First-principles data

layered perovskite Nb2Sr2O7 (Cmc2_1) by r²SCAN -> energy of formation -3.2 eV/atom
orthorhombic WNbKO6 (Ima2) by G0W0 with the Bethe-Salpeter equation (from r²SCAN) -> theoretical optical gap by G0W0 and the Bethe-Salpeter equation 3.99 eV, energy of the lowest direct exciton by G0W0 and the Bethe-Salpeter equation 3.99 eV, theoretical binding energy of the exciton that the optical gap counts 0.94 eV
rhombohedral Bi2CaSe4 (R-3m) by r²SCAN -> energy of formation -1.0 eV/atom
monoclinic PbGe4O9 (C2) by r²SCAN -> bulk modulus 119 GPa
3C-SiC (F-43m) by r²SCAN -> lattice thermal conductivity in its best direction at 300 K by the Boltzmann equation in r2SCAN 491.53 W/(m K)
perovskite VErO3 by r²SCAN -> volume 11 Å³/atom
stannite-type CdCu2SiTe4, temperature: 300, mass of: Cd, mass: 65.4 by Boltzmann equation in r²SCAN, with Cd's mass set to 65.4 -> mean lattice thermal conductivity at 300 K by the Boltzmann equation in r2SCAN, with one element's mass changed 5.53 W/(m K), lattice thermal conductivity in its best direction at 300 K by the Boltzmann equation in r2SCAN, with one element's mass changed 6.03 W/(m K), lattice thermal conductivity in its worst direction at 300 K by the Boltzmann equation in r2SCAN, with one element's mass changed 4.51 W/(m K), ratio of the best direction's lattice thermal conductivity to the worst's at 300 K by the Boltzmann equation in r2SCAN, with one element's mass changed 1.34, mean lattice thermal conductivity with one isotope of each element at 300 K by the Boltzmann equation in r2SCAN, with one element's mass changed 5.61 W/(m K), mean width of the phonons, as a share of their frequency, at 300 K by the Boltzmann equation in r2SCAN, with one element's mass changed 1.37 %
cubic Mg3NF3 (Pm-3m), temperature: 300, grain: 20 by Boltzmann equation in PBEsol -> mean lattice thermal conductivity at 300 K by the Boltzmann equation in PBEsol 16.74 W/(m K), lattice thermal conductivity in its worst direction at 300 K by the Boltzmann equation in PBEsol 16.74 W/(m K), ratio of the best direction's lattice thermal conductivity to the worst's at 300 K by the Boltzmann equation in PBEsol 1.00, mean width of the phonons, as a share of their frequency, at 300 K by the Boltzmann equation in PBEsol 1.91 %, share of the lattice thermal conductivity that is tunnelling between modes at 300 K by the Boltzmann equation in PBEsol 3.63 %, mean lattice thermal conductivity in grains of 20 nm at 300 K by the Boltzmann equation in PBEsol 7.00 W/(m K)
monoclinic Zr4Sr3BaSe12 (Pm) by r²SCAN -> density 5.34 g/cm³, energy above competing phases 10 meV/atom, cohesive energy 4.93 eV/atom
cubic Ir4Ca3Si4 (I-43m) by r²SCAN -> bulk modulus 145 GPa
TaNbO4 (I41/a) by r²SCAN -> energy of formation -2.8 eV/atom
tetragonal ZrLiSb (P4/nmm) by r²SCAN+D4 -> volume 20 Å³/atom
Zn2SnO4 (P4122), temperature: 600, carriers: holes, doping: 19 by phonons at Γ and the response to a field (r²SCAN+rVV10) -> static permittivity, as AMSET was given it 10.7, polar phonon's effective energy 66 meV
Cu3Mo2O9 (P-1), element: O by r²SCAN+U, with a core hole and no reference -> mean O 1s binding energy with a core hole in r2SCAN+U 528.66 eV
hexagonal Mg3BN3 (P6_3/mmc) by r²SCANh -> energy of formation -1.0 eV/atom
triclinic Ni3Na2O5 (P-1) by Boltzmann equation in r²SCAN+U (remark: without scattering by spins) -> ratio of the best direction's lattice thermal conductivity to the worst's at 300 K by the Boltzmann equation in r2SCAN+U 1.63, lattice thermal conductivity in its worst direction at 300 K by the Boltzmann equation in r2SCAN+U 7.20 W/(m K), mean lattice thermal conductivity at 300 K by the Boltzmann equation in r2SCAN+U 9.40 W/(m K)
AuAsS (P21/m) by HSE06+D3 -> theoretical band gap 0.7 eV
trigonal W2InRbO8 (P-3m1) by HSE -> volume 20 Å³/atom; vs experiment: volume 18.70 Å³/atom (diffraction)
CdIn4Sb4S (R3m) by HSE06+D3 -> volume 32 Å³/atom
CuAu-ordered Ga2SbAs (P-4m2) by HSE06 with spin-orbit coupling -> theoretical band gap 0.5 eV; vs experiment: GaAs0.5Sb0.5 (alloy, F-43m): band gap 0.81 eV
Mg2Ag6Sb (P42/mnm) by r²SCAN, with independent particles -> film's extinction coefficient k at 365 nm 2.97, film's refractive index n at 365 nm 1.28
VO(PO4) (P4/n), (001) surface by r²SCAN -> surface energy 0.1 J/m2
monoclinic Ti5HfC5 (C2/m) by r²SCAN -> plasma energy in r2SCAN 3.09 eV, resistivity at 300 K of a square wire 8 nm wide in r2SCAN 39.1 μΩ cm, phonon-limited resistivity at 77 K by Ziman's formula in r2SCAN 1.44 μΩ cm, Drude lifetime of the electrons at 300 K in r2SCAN 16.3 fs, rise of the phonon-limited resistivity with temperature at 300 K in r2SCAN 0.506 % per K, ratio of the highest to the lowest resistivity by direction 1.73
monoclinic Zn2Na3SbO6 (C2/m) by AMSET (on r²SCAN's bands) -> mobility of electrons in the photodiode 101.6 cm²/(V s), mobility of holes in the photodiode 3.6 cm²/(V s)
RuSb2O6 (P42/mnm) by r²SCAN (remark: the magnetic order is undecided) -> net moment 0.0 μB/atom
cubic In2Sc6N (Fm-3m), (331) face by r²SCAN -> surface energy 1.4 J/m2
Bi2GeTe4 (R-3m) by a fit to the RPA's screening (on r²SCAN's bands) -> inverse range of the screening 1.16 Å⁻¹
hexagonal ZrSc (P-6m2) by r²SCAN -> bulk modulus 75 GPa
Sr6BiO8 (Fm-3m) by r²SCAN (remark: the magnetic order is undecided) -> net moment 0.0 μB/atom
hexagonal Zn5Y (P6/mmm) by r²SCAN -> energy of formation -0.3 eV/atom
tetragonal AlNi6W (P4/mmm) by r²SCAN -> density 10.35 g/cm³, energy above competing phases 24 meV/atom, cohesive energy 5.16 eV/atom, states at Fermi level 0.78 per eV per atom
BiGaS3 (P21/m) by r²SCAN+rVV10 -> lattice thermal conductivity along a at 300 K by the Boltzmann equation in r2SCAN 1.05 W/(m K), lattice thermal conductivity along b at 300 K by the Boltzmann equation in r2SCAN 6.43 W/(m K), free path beyond which half of the heat is carried at 300 K by the Boltzmann equation in r2SCAN 29.6 nm, mean lattice thermal conductivity with one isotope of each element at 300 K by the Boltzmann equation in r2SCAN 3.18 W/(m K), share of the heat-carrying phonons' scattering that is by four-phonon collisions at 300 K by the Boltzmann equation in r2SCAN 9.6 %, lattice thermal conductivity in its best direction at 300 K by the Boltzmann equation in r2SCAN 6.43 W/(m K)